DFT results

In experiments on unstrained In (I4/mmm), the volume is 26.02 Å³/atom (diffraction). When body-centered tetragonal In (under uniaxial strain of +3% in the [001] direction) is calculated with PET-OMat-S (machine-learned potential), the average volume per atom is 27 Å3/atom.

When CaIrO3 (Cmcm) at ambient pressure is measured, the volume is 11.31 Å³/atom (293 K, diffraction). When CaIrO3 [P6322] (at p = 4 GPa) is calculated with r2SCAN+SOC, the average volume per atom is 13 Å3/atom.